formula	symmetry	system	lab value	functional	result
VTeF	Cmmm	-	-	r2SCAN+rVV10	E_f -1.6 eV atom⁻¹
Ni6FeO7	C2	-	-	r2SCAN+U	magnetization M 0.0 Bohr magnetons per atom
Sr2Sb	I4/mmm	-	-	r2SCAN+rVV10	magnetization M 0.0 Bohr magnetons per atom
Sr3PbSe4	Pm-3m	-	-	r2SCAN+rVV10	E_f -2.0 eV atom⁻¹
L10 PdCd	-	-	-	r2SCAN+rVV10	ΔE for Cd(s) release 0.76 eV per Cd atom
Li3O	P4/nmm	-	-	r2SCAN	density 1.38 g/cm^3; energy relative to the most stable decomposition products 22 meV atom⁻¹; crystal binding energy relative to isolated atoms 3.36 eV atom⁻¹; DOS at the Fermi level 0.13 per eV per atom
Ti3Nb2Mn6Al	P-3m1	-	-	r2SCAN	maximum atomic magnetic moment μ_max 2.66 Bohr magnetons; net magnetization 0.00 T; modulus of the electron spin polarization P(E_F) 0.00 %
monoclinic N2O4	P21/c	(111) surface	-	r2SCAN+rVV10	E_surf 0.1 J m⁻²
LiMgZnTa2N5	Cc	-	-	r2SCAN	G 54 GPa; Young's modulus 139 GPa
BaSrCrRuO6	P63mc	-	-	r2SCAN	density 6.11 g/cm^3; energy relative to the most stable decomposition products 31 meV atom⁻¹; crystal binding energy relative to isolated atoms 5.46 eV atom⁻¹
Ba2AsI	R-3m	-	-	HSE06	V/N 42 Å³ per atom
V5Tc5O24	P1	-	-	HSE06	theoretical minimum direct band gap 1.17 eV; density 3.38 g/cm^3; energy relative to the most stable decomposition products 89 meV atom⁻¹
pyrite-type FeSe2	-	(100) face, ISPIN = 1	-	r2SCAN+rVV10	ionization potential (IP) 5.2 eV
Nb2O3	R-3	-	-	r2SCAN	G 71 GPa; Young's modulus 184 GPa
CsCuFe2Se3S	Imm2	-	-	r2SCAN	G 22 GPa; Young's modulus 58 GPa
Fe2CrRuO6	R3	-	-	r2SCAN+U	magnetization M 0.2 Bohr magnetons per atom
Ag2TiO3	Cmc21	-	-	r2SCAN	magnetization M 0.0 Bohr magnetons per atom
Sc3CoC4	Immm	-	-	r2SCAN	density 4.55 g/cm^3; energy relative to the most stable decomposition products -50 meV atom⁻¹; crystal binding energy relative to isolated atoms 6.43 eV atom⁻¹; DOS at the Fermi level 0.26 per eV per atom
Y6CrTe2	P-62m	(21-30) face	-	r2SCAN	E_surf 0.8 J m⁻²
PtOF2	C2/m	-	-	r2SCAN+rVV10	magnetization M 0.0 Bohr magnetons per atom
Pd5Te4	P21/c	-	-	r2SCAN+rVV10	density 8.89 g/cm^3; energy relative to the most stable decomposition products 122 meV atom⁻¹; crystal binding energy relative to isolated atoms 3.84 eV atom⁻¹; DOS at the Fermi level 0.57 per eV per atom
Mn2SiO5	C2/c	-	-	r2SCAN	density 4.08 g/cm^3; energy relative to the most stable decomposition products 58 meV atom⁻¹; crystal binding energy relative to isolated atoms 5.54 eV atom⁻¹
Ge2TaO6	Pc	-	-	r2SCAN	theoretical minimum direct band gap 2.12 eV
Sr2SbF	Cmcm	-	-	PET-MAD, harmonic, on a structure that the potential relaxed and DFT didn't	frequency of the softest zone-centre optic mode with a machine-learning interatomic potential (negative when imaginary) 53 cm^-1; MLIP highest zone-center phonon frequency without the non-analytical correction 288 cm^-1; lowest phonon frequency at cell-doubling wavevectors from a machine-learning potential (negative if imaginary) 34 cm^-1; imaginary soft-mode frequency from an ML potential (most negative value, 0 if none) 0 cm^-1; maximum phonon frequency (machine-learning potential) 314 cm^-1; average vibrational frequency calculated with a machine-learned force field 139 cm^-1
ZrV2O5	Cc	-	-	r2SCAN+U	K_0 192 GPa
FeNbO2F4	P21/c	-	-	r2SCAN+U+rVV10	density 4.03 g/cm^3; energy relative to the most stable decomposition products 10 meV atom⁻¹
Sc2Ti3IrO12	P312	-	-	r2SCAN+U	E_f -2.9 eV atom⁻¹
BiWO4	P21	-	-	r2SCAN+U	theoretical bandgap 0.6 eV
NaAgF2	R-3m	-	-	r2SCAN	theoretical minimum direct band gap 3.60 eV
Sc2ZrTc	Cmcm	-	-	r2SCAN	V/N 21 Å³ per atom
TlInSe2	I4/mcm	-	volume 27.77 Å³/atom (diffraction)	HSE06+D3	V/N 27 Å³ per atom
ZrTa2Ge3	Pnma	-	-	r2SCAN	density 10.79 g/cm^3; energy relative to the most stable decomposition products 262 meV atom⁻¹; crystal binding energy relative to isolated atoms 5.84 eV atom⁻¹; DOS at the Fermi level 0.36 per eV per atom